Simulation summary

Within PBE+D3(BJ), a sheet of NiPS3 (C2/m) (2-layer-thick film) (remark: not the ground state) is found to have a computed band gap of 0.00 eV. When NiPS3 (C2/m) is measured, the optical gap is 1.42 eV (nanostructure, 17 layers, absorbance onset).